At the hybrid DFT (HSE06) level, Sn$_2$Ba (space group P6/mmm) shows a theoretical E$_g$ of 0.0 eV.

At the HSE12s level, Sb$_2$Ga$_2$SSe$_5$ (space group P$\bar{3}$m1) (+0.5% [11$\bar{2}$0] uniaxial strain) shows a theoretical E$_g$ of 0.0 eV.

Experimentally, unstrained IrGe (Pnma) has a band gap of 0 eV (a metal, no gap). At the DFT-LDA level, IrGe (space group Pnma) (+3.6% [100]/[001] shear strain) shows a theoretical E$_g$ of 0.0 eV.

At the rMGGAC level, PdLa$_2$As$_2$ (space group P6$_3$/mmc) shows a theoretical E$_g$ of 0.0 eV.

According to hybrid DFT (HSE06), Ta$_2$BaSe$_2$S$_4$ (space group Cm) (under 1 GPa pressure) has a theoretical E$_g$ of 1.7 eV.

According to HSE03, PtTe$_5$ (space group Cmmm) has a theoretical E$_g$ of 0.0 eV.

At the CAM-B3LYP level, Na4AlGaF10 (space group C2/m) (+5.4% shear strain between [100] and [010]) shows a theoretical E$_g$ of 11.3 eV.

According to M06-HF, AlGaPAs (space group Pmm2) has a theoretical E$_g$ of 5.7 eV.

At the r²SCAN+D3(BJ)-ATM level, C14H16Cl2N2O6 (space group P-1) shows a theoretical E$_g$ of 1.6 eV.

According to vdW-DF3-opt1, LaPtAlO6 (space group P312) (-1% biaxial strain in the (10-10) plane) has a theoretical E$_g$ of 0.0 eV.

According to DFT (r2SCAN), Ag$_4$Au$_2$PtNi (space group Pm) ((001) in-plane biaxial strain of +3%) has a theoretical E$_g$ of 0.0 eV.

At the DFT (r2SCAN) level, AlFe$_6$Ge (space group P$\bar{6}$m2) (AFM, alternating (0001) planes) shows a theoretical E$_g$ of 0.0 eV.

According to PBEsol+D3(BJ), C$_4$H$_8$CuN$_2$O$_4$ (space group P2$_1$/c) (under 4 GPa pressure) has a theoretical E$_g$ of 0.6 eV.

According to PBEsol+D3, C3H9IPb (space group P21/m) has a theoretical E$_g$ of 2.8 eV.

According to DFT (r2SCAN), SrRhAg2F8 (space group I-4m2) (at 8 GPa) has a theoretical E$_g$ of 0.0 eV.

At the DFT (r2SCAN) level, MgSn2Se3 (space group Immm) shows a theoretical E$_g$ of 0.3 eV.